First-principles data

According to GGA-PBEsol, a 2D slab of NiCdCl4 has a largest spin moment on one atom of 1.431 μB.

At the GGA-PBEsol level, CaBaOS in Cmcm, no. 63 shows a formation energy of -2.33 eV per atom.

According to r²SCAN, lanthanum scandium oxide (LaScO3) in R-3c, no. 167 (using the LaLuO3 cell parameters) has a mean electron effective mass of 1.32 electron masses.

According to MACE-MPA-0+D3(BJ) (machine-learned potential), tungsten(IV) sulfide (WS2) in P63/mmc, no. 194 (biaxially strained by +1.2% in the (0001) plane) has a volume of 18.2 Å³ per atom. Experiment gives unstrained WS2 (P63/mmc) a volume of 17.68 Å³/atom (diffraction).

At the PET-OMat-S (machine-learned potential) level, Sc2In2YAlN6 in Cm (remark: without LO-TO splitting) shows a highest zone-center phonon frequency of 659 cm⁻¹.

According to GGA-PBEsol, 6H-SiC in P63mc has a lattice constant a of 3.080 Å, a lattice constant c of 15.12 Å, a density of 3.216 g/cm³, a mean distance to the nearest neighbour of 1.886 Å and a shortest distance from Si to another atom of 1.885 Å. In the lab, it shows a = 3.08, c = 15.1 Å (6H, 300 K) and a density of 3.22 g/cm³ (6H, ceramic, hot pressed, 92% 6H with minor other polytypes, minimal porosity).

At the GGA-PBEsol level, ordered HgS0.5Te0.25Se0.25 in P-4m2, no. 115 (using the Cd4S2TeSe cell parameters) shows a mean distance to the nearest neighbour of 2.590 Å and a mean distance from the Hg site to its 4 nearest neighbours of 2.627 Å.

According to CHGNet 0.3.0 (machine-learned potential), InAgPdFe in F-43m, no. 216 (pressurized to 2 GPa) has a volume of 16.5 Å³ per atom.

At the GGA-PBEsol level, B5P2As2Sb in Imm2, no. 44 shows a bulk modulus of 142 GPa.

According to r2SCAN+D3(BJ)-ATM, WMoS2Se2 in P-6m2 has a hole mass (harmonic mean over directions) of 0.783 m_e, a shear modulus (Hill average) of 37.09 GPa, a Young's modulus (Hill average) of 90.02 GPa, an elastic constant C11 of 217.2 GPa and an elastic constant C12 of 51.26 GPa.

According to r²SCAN, NbWCN in P3m1 has a volume of 10.8 Å³ per atom.

According to LDA, PdNiLi4As4 in C2/m, no. 12 (biaxially strained by -1% in the (001) plane) has a volume of 16.3 Å³ per atom.

At the r²SCAN level, PtCoW2 in Pmm2, no. 25 shows a volume of 14.2 Å³ per atom.

At the AM05 level, Pd2PtTi3Ge3 in Amm2, no. 38 shows a density of states within about 0.2 eV of the Fermi level of 0.525 states/eV per atom.

According to MACE-MPA-0 (machine-learned potential), YbSi in Cmcm (+1.6% uniaxial strain along [100]) (remark: without LO-TO splitting) has a highest zone-center phonon frequency of 360 cm⁻¹.

According to PBE+D3(BJ), Al8Se7S in P3m1 has a volume of 24.1 Å³ per atom.

According to SevenNet-0 (machine-learned potential), InAlSe3 in R-3 has a lowest optical phonon at the zone centre (negative if imaginary) of 35.15 cm⁻¹.

At the MACE-MPA-0 (machine-learned potential) level, Ga2InScO6 in R3, no. 146 ([1-100] axis strained uniaxially by -3.6%) shows a volume of 11.1 Å³ per atom.

At the r²SCAN level, NiIr2Ge2Si in P3m1, no. 156 shows a density of states within about 0.2 eV of the Fermi level of 0.520 states/eV per atom.

According to PET-OMAD-S (machine-learned potential), ZrGeCSi in P3m1, no. 156 has an elastic constant C44 of 32.11 GPa, a Poisson's ratio (Hill average) of 0.323, a longitudinal speed of sound in a polycrystal of 5.672 km/s, a transverse speed of sound in a polycrystal of 2.902 km/s and an elastic Debye temperature of 368.5 K.

According to CHGNet 0.3.0 (machine-learned potential), AlFeBi2O6 in P4/mmm, no. 123 (remark: without LO-TO splitting) has a highest zone-center phonon frequency of 637 cm⁻¹.

According to GGA-PBEsol, ordered SrHf0.5Ti0.5O3 in Pmm2, no. 25 (biaxially strained by -1.5% in the (100) plane) has an energy relative to the unstrained cell of 6.774 meV/atom and a mean in-plane stress, positive in tension of -5.597 GPa.

According to HSE06@PBE, ordered Sn0.5Ge0.25Si0.25O2 in Cmm2, no. 35 (biaxially strained by -3.6% in the (010) plane, cell otherwise fixed) has a computed band gap of 4.29 eV.

According to r²SCAN, MgZnO2 in Cm has a mean electron effective mass of 0.30 electron masses.

At the SevenNet-0 (machine-learned potential) level, CuLiF2 in P4/mmm, no. 123 (remark: doubtful: it relaxed to a cell whose proportions differ from the given one's by over 8%) shows a formation energy of -1.87 eV per atom.

At the PET-MAD-S 1.6+D3(BJ) (machine-learned potential) level, ordered InSe0.5S0.5 in P3m1, no. 156 shows a volume of 27.8 Å³ per atom.

According to GGA-PBEsol, Al2In2S5O in C2, no. 5 ([100] axis strained uniaxially by +1%) has a hole mass (harmonic mean over directions) of 1.074 m_e, an energy relative to the unstrained cell of 0.528 meV/atom and a uniaxial stress, positive in tension of 0.939 GPa.

According to WC, PbZnPAs in R3m, no. 160 (using the ZnSnPAs cell parameters) has a density of states within about 0.2 eV of the Fermi level of 0.159 states/eV per atom and a mean Fermi velocity of 4.991 10⁵ m/s.

According to GGA-PBE, SrZn2Ge2 in I4/mmm (at 0.5 GPa) has a volume of 20.9 Å³ per atom.

At the PBE+D3 level, Ge2Si9C in P3m1, no. 156 (biaxially strained by -0.8% in the (0001) plane) shows a density of states within about 0.4 eV of the Fermi level of 0.079 states/eV per atom, an energy relative to the unstrained cell of 1.649 meV/atom and a mean in-plane stress, positive in tension of -1.739 GPa.

According to GGA-PBE, Ag3CuBr4 in R-3m (remark: without LO-TO splitting) has a highest zone-center phonon frequency of 130 cm⁻¹.

According to LDA, a 2D slab of ordered In0.5Ga0.5S (remark: doubtful) has an ionization potential of 6.40 eV.